Computed values

Crystal & Space group & System & Method & Remark & Result & observed \\
\hline
chalcopyrite CuAlSe$_2$ & I-42d, No. 122 & +2% biaxial strain in the (100) plane & SevenNet-0 (machine-learned potential) & - & cell volume per atom 22.5 Å3/atom & unstrained CuAlSe2 (I-42d): volume = 21.54 Å³/atom (diffraction) \\
ZnNi$_2$Ga & Fm-3m, No. 225 & - & AM05 & - & cell volume per atom 11.6 Å3/atom & - \\
NaTlCdS$_2$ & C2/m, No. 12 & - & optB88-vdW & - & m$_h$* (harmonic average over directions) 0.494 mₑ & - \\
CdBi$_4$Sb$_4$Se & R3m, No. 160 & - & PBEsol & doubtful: it relaxed to a cell whose proportions differ from the given one's by over 8% & average DOS within approximately ±0.2 eV of the Fermi level 0.229 states/eV per atom & - \\